Computed values

## YbSbO$_{4}$ [I4$_{1}$/amd, No. 141]
r2SCAN meta-GGA results
θ$_{D}$ from the mean sound velocity: 379.1 K

## RbKLi$_{2}$Cd$_{2}$Te$_{4}$ [C222, No. 21]
r2SCAN meta-GGA results
θ$_{D}$ from the mean sound velocity: 148.6 K

## TiNi3 [P21/m]
MEAM (force field) results
θ$_{D}$ from the mean sound velocity: 442.7 K

## PdCu$_{4}$Ni$_{2}$ [P-1, No. 2]
DFT (PBEsol) results
θ$_{D}$ from the mean sound velocity: 387.7 K

## In$_{3}$Ga$_{3}$Sb$_{5}$As [Pm, No. 6]
PET-MAD-S 1.6 (machine-learned potential) results
θ$_{D}$ from the mean sound velocity: 193.5 K

## Heusler Co$_{2}$FeSi
DFT-LDA results
θ$_{D}$ from the mean sound velocity: 370.3 K

## VRe$_{2}$ [Fd-3m, No. 227], lattice fixed to that of VMn$_{2}$
DFT (PBEsol) results
remark: doubtful
θ$_{D}$ from the mean sound velocity: 440.4 K

## VPd$_{5}$Te [P4/mmm, No. 123]
MACE-MPA-0 (machine-learned potential) results
θ$_{D}$ from the mean sound velocity: 270.2 K

## HfIrSi [Pnma, No. 62]
HSE06 hybrid DFT results
θ$_{D}$ from the mean sound velocity: 394.5 K
expt.: Debye temperature = 325 K (polycrystal, calorimetric, T³ term of the normal-state heat capacity below 5 K)

## Fe$_{3}$As [Pm-3m, No. 221]
SOGGA results
θ$_{D}$ from the mean sound velocity: 202.0 K

## Pd$_{2}$Ge [I4/mmm, No. 139]
PET-MAD-S 1.6 (machine-learned potential) results
remark: doubtful: it relaxed to a cell whose proportions differ from the given one's by over 8%
θ$_{D}$ from the mean sound velocity: 233.3 K

## Nb$_{8}$Pd [Fmmm, No. 69]
r2SCAN meta-GGA results
θ$_{D}$ from the mean sound velocity: 311.6 K

## In$_{5}$Sb$_{3}$As$_{2}$ [C2, No. 5]
DFT (PBEsol) results
θ$_{D}$ from the mean sound velocity: 208.4 K

## In$_{3}$Ga$_{2}$NAs$_{4}$ [Cm, No. 8]
PET-OMAD-S (machine-learned potential) results
θ$_{D}$ from the mean sound velocity: 272.5 K

## InSbS3Se [P1]
HSE06 hybrid DFT results
θ$_{D}$ from the mean sound velocity: 152.8 K

## InGeBi [Cm]
r2SCAN meta-GGA results
θ$_{D}$ from the mean sound velocity: 156.3 K

## K2CdGe [Cmcm]
r2SCAN meta-GGA results
θ$_{D}$ from the mean sound velocity: 179.2 K

## MgAg$_{2}$HfSe$_{4}$ [I-4, No. 82]
BEEF-vdW results
θ$_{D}$ from the mean sound velocity: 152.3 K

## Ta$_{2}$ZnC [R-3m, No. 166]
r2SCAN meta-GGA results
θ$_{D}$ from the mean sound velocity: 384.3 K

## Rb2SnSe2O8 [R-3m]
DFT (PBEsol) results
θ$_{D}$ from the mean sound velocity: 266.5 K

## Cs$_{2}$CaClI$_{3}$ [Immm, No. 71]
DFT (PBEsol) results
θ$_{D}$ from the mean sound velocity: 114.7 K

## Al$_{3}$S$_{4}$ [Cmmm, No. 65]
DFT (PBEsol) results
θ$_{D}$ from the mean sound velocity: 539.4 K

## In4AlAs2Sb3 [Imm2]
SOGGA results
θ$_{D}$ from the mean sound velocity: 220.1 K

## Cr$_{3}$Si (trichromium silicide) [Fm-3m, No. 225]
DFT (PBEsol) results
θ$_{D}$ from the mean sound velocity: 551.3 K
expt.: Cr3Si (Pm-3n): Debye temperature = 439 K (film, Bloch-Grüneisen fit with parallel resistor, resistivity fit)